Computed values

Mn2NiVO6 [P21/m] was studied in PBE+U, where its V/N equals 10.2 Å3/atom.
AuPd2NiSi4 [Pm] was studied in MACE-MPA-0 (machine-learned potential), where its V/N equals 14.6 Å3/atom.
Within PBEsol, tetragonal YScV<sub>2</sub>Si<sub>4</sub>S<sub>4</sub> [I4mm] ((001)-plane biaxial strain: +1.6%) is found to have a V/N of 15.9 Å3/atom.
Within MACE-MPA-0 (machine-learned potential), tetragonal BaPd<sub>2</sub>PSb [P4mm] ((001)-plane biaxial strain: -1%) is found to have a V/N of 23.6 Å3/atom.
Within PBEsol, NbV3O8 [Cm] (spins alternating (010) planes) is found to have a V/N of 11.7 Å3/atom.
Ta5VC6 [Pmmm] was studied in PBE, where its V/N equals 10.9 Å3/atom.
Within PET-OMat-S (machine-learned potential), rhombohedral Li<sub>2</sub>NbSbO<sub>6</sub> [R3] is found to have a V/N of 11.7 Å3/atom.
Within GFN1-xTB (tight binding), zinc-blende boron phosphide [F-43m] ((110)-plane biaxial strain: -2.4%) is found to have a V/N of 11.5 Å3/atom. Measurements on unstrained BP (F-43m) find a volume of 11.77 Å³/atom (diffraction).
B2 NiSi [Pm-3m] was studied in PBEsol, where its V/N equals 11.1 Å3/atom. Measurements on NiSi (Pnma) find a volume of 12.15 Å³/atom (diffraction).
Within rev-vdW-DF2, hexagonal ZrWC<sub>2</sub> [P-6m2] ((0001)-plane biaxial strain: +2.4%) is found to have a V/N of 12.2 Å3/atom.
Hf3ZrN4 [R-3m] was studied in SevenNet-l3i5 (machine-learned potential), where its V/N equals 11.8 Å3/atom.
Within LAK, trigonal Mn<sub>2</sub>SeTe [P3m1] (remark: not the ground state) is found to have a V/N of 30.3 Å3/atom.